Computed values

compound & space group & case & functional & result & experiment \\
\hline
ferroelectric lithium niobate & R3c, no. 161 & - & DFT (PBEsol) & average volume per atom 10.5 Å³ per atom & volume = 10.62 Å³/atom (diffraction) \\
TaCo2Ag & Fm-3m & (110) surface, 6.4 Å film & DFT (PBE) & electronic density of states near the Fermi level (within about 0.2 eV) 0.895 states/eV per atom & - \\